- orthorhombic CoSnNbO6 (space group Pnc2, orthorhombic), spin-unpolarized: r2SCAN+U+rVV10 ΔHf -2.06 eV/atom
- monoclinic Ni3NbO6 (space group C2/c, monoclinic): r2SCAN+U ΔHf -1.78 eV/atom
- trigonal Be2AlO2N (space group P-3m1, trigonal): DFT-r2SCAN density 3.34 g cm⁻³, energy relative to the most stable decomposition products 121 meV per atom, cohesive energy (E_coh) 6.02 eV/atom
- tetragonal Nb2V4InSn(100) (space group P4/mmm, tetragonal): DFT-PBEsol surface energy γ 2.01 J m-2
- β-Nb2N (space group P-31m, trigonal): DFT-r2SCAN ΔHf -1.05 eV/atom; vs measured: formation enthalpy -255.6 kJ/mol, or -0.8832 eV/atom (298.15 K, combustion bomb calorimetry)
- 3C-SiC (space group F-43m), (100) surface: r2SCAN+rVV10 (remark: may be polar) surface energy γ 3.79 J m-2; vs measured: SiC (phase not stated): mean surface energy 2.8 J/m² (ceramic)
- rhombohedral Ni2Pd3 (space group R-3m, rhombohedral): r2SCAN+DMFT at 600 K with a fixed double counting, paramagnetic band gap of the paramagnetic state from DMFT 0.0 eV, largest DMFT instantaneous local moment m_inst along the spin quantisation axis 1.05 μB, largest long-lived local moment along one axis in paramagnetic DMFT 0.70 μB
- tetragonal KSr2LaFe2Os2O12 (space group P4/mmm, tetragonal): r2SCAN+U ΔHf -2.22 eV/atom
- monoclinic Ni2Ga2O5 (space group P21/m, monoclinic): r2SCAN+U volume 9.9 Å^3/atom
- Ba4Mn2ScSbO10F (space group I41md): DFT-HSE06 mean AM spin splitting at the HSE06 level 0.318 eV
- Zn8Mo3O14 (space group P3), no spin: DFT-r2SCAN ΔHf -1.75 eV/atom
- monoclinic RhSF (space group P2/m, monoclinic): DFT-r2SCAN volume 16.5 Å^3/atom
- triclinic CaGeO4 (space group P1, triclinic): DFT-r2SCAN ΔHf -2.03 eV/atom
- Ca3SiSe5 (space group P21): DFT-r2SCAN calculated Eg 2.45 eV
- TbZrVO6 (space group P21/c): DFT-r2SCAN ΔHf -3.34 eV/atom
- trigonal CuInBr4 (space group P-3, trigonal): r2SCAN+rVV10 magnetic moment 0.00 μ_B/atom